First-principles data

Within DFT (PBEsol), MnFeCoNi5 (Pmm2) is found to have a cell parameter a of 3.478 Å, a unit-cell parameter b of 3.525 Å, a cell length c of 6.979 Å, a mass density of 8.987 g/cm^3 and a mean nearest-neighbour distance of 2.451 Å. Within PBE0@PBE, Al2BaO6Sn (I-42m) is found to have a calculated E_g^dir of 3.046 eV. Within DFT (PBE), SiO2 (P6222) (-1.5% uniaxial strain along [0001]) is found to have an average volume per atom of 14.0 Å³ per atom. Experimentally, unstrained SiO2 (P6222) has a volume of 13.23 Å³/atom (diffraction). Within DFT-LDA, Hg3S2Te (P3m1) is found to have an average volume per atom of 27.4 Å³ per atom. Ba2O9SrTi3 (Amm2) (+0.8% equibiaxial strain in (001)) was studied in rigid-ion Morse (force field) (remark: doubtful), where its average volume per atom equals 12.7 Å³ per atom. Within PET-OMat-S (machine-learned potential), Ge6SSe2Te3 (C2/m) is found to have a ΔE_f of -0.12 eV atom⁻¹. N3NbTa2 (R32) (-1.6% equibiaxial strain in (10-10)) was studied in DFT-LDA, where its minimum optical phonon frequency ω_min at the Γ point (imaginary modes negative) equals 225.0 1/cm. Mo2S3 (P2_1/m) (-1.2% equibiaxial strain in (100)) was studied in GFN1-xTB (tight binding) (remark: doubtful: it relaxed to a cell whose proportions differ from the given one's by over 8%), where its average volume per atom equals 18.5 Å³ per atom. In experiments on unstrained Mo2S3 (P21/m), the volume is 16.48 Å³/atom (diffraction).